DFT results

[r²SCAN] GaNiZr (10-11) surface [P-62m], NM calculation: surface energy = 2.0 J/m2
[r²SCAN] MgCs3ICl4 [I4/mcm]: r2SCAN electronic dielectric constant = 2.59
[PBE] PtNb [Cmcm]: theoretical E_gap = 0.0 eV; vs measured: PtNb (phase not stated): band gap = 0 eV (a metal, no gap)
[r2SCAN+rVV10] NaAcTe2 [R-3m]: average volume per atom = 36 Å3/atom
[r2SCAN+rVV10] CsCu2NbTe4 [Ama2]: average volume per atom = 32 Å3/atom
[r2SCAN+rVV10] Rh3La2SrSi3 [Pmmn]: ΔH_f = -0.9 eV atom⁻¹
[r²SCAN] TiK2F6 [P6_3mc]: depth of the hole polaron level = 4.65 eV, self-trapping energy for holes = 1.91 eV
[r2SCAN+rVV10] HgAl2O7B2 [R32]: average volume per atom = 13 Å3/atom
[r2SCAN+rVV10] ZnMo2S7 [P-421m], (101) surface (remark: perhaps lowered by a distortion): surface energy = 0.2 J/m2
[r2SCAN+rVV10] WMgCa2O6 [P2_1/c]: average volume per atom = 11 Å3/atom; vs measured: volume = 11.60 Å³/atom (293 K, diffraction)
[r²SCAN] PtRh2Re [P4mm]: density = 17.04 g/cm^3, energy relative to competing phases = 90 meV/atom, cohesive energy = 6.10 eV atom⁻¹, Fermi-level density of states = 1.09 per eV per atom
[HSE (33% exact exchange) defect energies in mass action] GaAs with 35% AlAs, doped with 10^18.4 cm⁻³ Zn, grown at 800 °C with anion share 0.6 and 10^−1 bar of hydrogen, annealed at 400 °C: common logarithm of the number of holes per cubic centimeter = 18.14, solute supersaturation Δμ = -0.565 eV
[r²SCAN] SmTh2Al6 [P6/mmm]: density = 6.12 g/cm^3, energy relative to competing phases = 20 meV/atom, Fermi-level density of states = 0.43 per eV per atom
[r²SCAN] Pt2ErSi2 (100) surface [I4/mmm]: surface energy = 1.4 J/m2
[r²SCAN] Sr2Na5Sb3 [I4/mmm]: net spin moment = 0.0 μB per atom
[HSE06+D3] Zn2P2SeS5 [P-1]: average volume per atom = 19 Å3/atom